DFT results

Calculations on 2H-ZnS ([1-100] axis strained uniaxially by -4.5%) with PET-OMAD-S+D3(BJ) (machine-learned potential) yield an energy difference ΔE with respect to the unstrained lattice of 10.99 meV per atom and an applied uniaxial stress (σ > 0 for tension) of -3.960 GPa.

With DFT (PBEsol), we obtain for RbCsMgBrCl3 (I4mm, #107) (remark: doubtful) a mh* (harmonic average over directions) of 2.697 m_e.

With r2SCAN meta-GGA, we obtain for ordered Ge0.25Si0.75 (Pmma, #51) ([100] axis strained uniaxially by -1%) a mean atomic volume of 20.6 Å3/atom.

With DFT (PBEsol), we obtain for ordered Hf0.5Ti0.5S2 (Imma, #74) an E_form of -1.46 eV per atom.

Calculations on ZrTiNbN3 (P3m1, #156) with DFT (PBEsol) yield an elastic stiffness constant C33 of 466.0 GPa, an elastic stiffness constant C44 of 219.1 GPa, a Hill-averaged Poisson ratio of 0.260, a longitudinal wave velocity of the polycrystalline aggregate of 8.506 km/s, a transverse wave speed cT in a polycrystalline solid of 4.843 km/s and a Debye characteristic temperature from elastic data of 731.4 K.

Calculations on Ti3TeO5 (P31m, #157) with rVV10 yield a mean atomic volume of 16.8 Å3/atom.

With DFT (PBEsol), we obtain for ordered CdGe0.5Si0.5N2 (I-4, #82) an εs of 11.7.

When unstrained SnS (Pnma) is measured, the volume is 24.19 Å³/atom (diffraction). Calculations on α-SnS (Pnma, #62) ((001)-plane biaxial strain: +3%) with DFT (PBEsol) yield a mean atomic volume of 24.0 Å3/atom.

With rSCAN, we obtain for ordered Sn0.5Si0.5Pb3 (P3m1, #156) a DOS within ~0.2 eV of EF of 0.307 states/eV per atom.

Calculations on CuSnAsSe (R3m, #160) with DFT (PBEsol) yield a DOS within ~0.2 eV of EF of 0.112 states/eV per atom, a G_Hill of 25.03 GPa, a VRH Young's modulus of 66.34 GPa, an elastic stiffness constant C11 of 102.9 GPa, an elastic stiffness constant C12 of 49.24 GPa and an elastic stiffness constant C13 of 37.11 GPa.

Calculations on Pd3Pt2AuIn6 (Immm) with PET-OMat-S (machine-learned potential) yield a bulk modulus K of 107 GPa.

With HSE06 hybrid DFT, we obtain for TiMoSi4C6 (Pmm2) a calculated E_gap of 0.00 eV.